ZrIrCuSn [F-43m]
functional: r²SCANh
calculated minimum vertical gap between the valence and conduction bands: 1.56 eV
density ρ: 11.51 g/cm3

ilmenite-type MnZnO₃
functional: r²SCAN+U
calculated minimum vertical gap between the valence and conduction bands: 2.14 eV

barium yttrium selenide (BaY₂Se₄) [Pnma, no. 62]
functional: HSE
calculated minimum vertical gap between the valence and conduction bands: 2.16 eV

2H-gallium phosphide
functional: HSE
calculated minimum vertical gap between the valence and conduction bands: 2.20 eV
experiment: GaP (P63mc): band gap 2.19 eV (nanostructure, film, 10 K, photoluminescence excitation)

ZnCa₂O₂Cl₂ [I4/mmm, no. 139]
functional: r²SCAN+rVV10
calculated minimum vertical gap between the valence and conduction bands: 3.62 eV

potassium calcium phosphide (KCaP) [P4/nmm, no. 129]
functional: HSE
calculated minimum vertical gap between the valence and conduction bands: 2.69 eV

CsAgAu2S2 [C2/m]
functional: HSE
calculated minimum vertical gap between the valence and conduction bands: 2.45 eV

PbCuI3 [P-3m1]
functional: r²SCAN+rVV10
calculated minimum vertical gap between the valence and conduction bands: 1.90 eV

Bi₂Pb₂O₂S₃ [C2/m, no. 12]
functional: HSE
calculated minimum vertical gap between the valence and conduction bands: 1.78 eV

NbO₂I [P2₁/m, no. 11]
functional: HSE
calculated minimum vertical gap between the valence and conduction bands: 1.97 eV

Ba3S4I2 [C2/c]
functional: HSE
calculated minimum vertical gap between the valence and conduction bands: 3.33 eV

copper magnesium scandium selenide (Cu₃MgScSe₄) [P4̄3m, no. 215]
functional: r²SCAN
calculated minimum vertical gap between the valence and conduction bands: 1.57 eV

copper scandium sulfide (CuScS₂) [P3m1, no. 156]
functional: HSE
calculated minimum vertical gap between the valence and conduction bands: 2.67 eV
experiment: smallest direct gap 2.3 eV (optical absorption)

calcium bismuth iodide (Ca₂BiI) [R3̄m, no. 166]
functional: HSE
calculated minimum vertical gap between the valence and conduction bands: 1.69 eV

wolframite-type scandium tantalate [P2/c, no. 13]
functional: HSE
calculated minimum vertical gap between the valence and conduction bands: 5.83 eV

Pb2ZrTiO6 [I4mm]
functional: HSE
calculated minimum vertical gap between the valence and conduction bands: 3.81 eV

titanium iron osmium silicide (Ti₂Fe₃OsSi₂) [R3m, no. 160]
functional: r²SCAN
calculated minimum vertical gap between the valence and conduction bands: 0.80 eV

La2LuScO6 [R3]
functional: HSE
calculated minimum vertical gap between the valence and conduction bands: 6.00 eV

NaLaS₂ (sodium lanthanum sulfide) [Cm, no. 8]
functional: r²SCAN
calculated minimum vertical gap between the valence and conduction bands: 2.52 eV

LiSbF₆ (lithium hexafluoroantimonate) [R3̄, no. 148]
functional: HSE
calculated minimum vertical gap between the valence and conduction bands: 7.80 eV

RbCoO2 [R-3m]
functional: HSE
calculated minimum vertical gap between the valence and conduction bands: 4.12 eV

Nb2O4BrCl [Pmn21]
functional: r²SCAN
calculated minimum vertical gap between the valence and conduction bands: 2.21 eV

Sn2P2Se6 [Pc]
functional: HSE
calculated minimum vertical gap between the valence and conduction bands: 2.15 eV
experiment: band gap 2.0 eV (77 K)

InOI (indium oxyiodide) [Pmmn, no. 59]
functional: r²SCAN+rVV10
calculated minimum vertical gap between the valence and conduction bands: 1.81 eV

1T-Lu₂CCl₂
functional: HSE
calculated minimum vertical gap between the valence and conduction bands: 1.82 eV

AlPO4 [Cmcm]
functional: HSE
calculated minimum vertical gap between the valence and conduction bands: 7.37 eV

AcSi₂P₂N₇ [Pmn2₁, no. 31]
functional: HSE
calculated minimum vertical gap between the valence and conduction bands: 5.46 eV
calculated Eg (with SOC): 5.05 eV

lithium bismuth oxide (LiBiO₂) [P4/nmm, no. 129]
functional: HSE06+D3
calculated minimum vertical gap between the valence and conduction bands: 1.65 eV
density ρ: 7.75 g/cm3
energy relative to competing phases: 64 meV atom⁻¹

LiGaO2 [Pmc21]
functional: HSE
calculated minimum vertical gap between the valence and conduction bands: 4.99 eV
experiment: LiGaO2 (Pna21): band gap 5.6 eV (powder, optical band gap)

nickel palladium oxide (NiPdO₄) [P2/c, no. 13]
functional: HSE
calculated minimum vertical gap between the valence and conduction bands: 1.03 eV

BSe (boron monoselenide) [R3̄m, no. 166]
functional: r²SCAN+rVV10
calculated minimum vertical gap between the valence and conduction bands: 3.24 eV

RbOH (rubidium hydroxide) [Pnma, no. 62]
functional: PBE0
calculated minimum vertical gap between the valence and conduction bands: 5.75 eV
density ρ: 3.20 g/cm3
experiment: RbOH (P21/m): density 3.203 g/cm³ (284 K)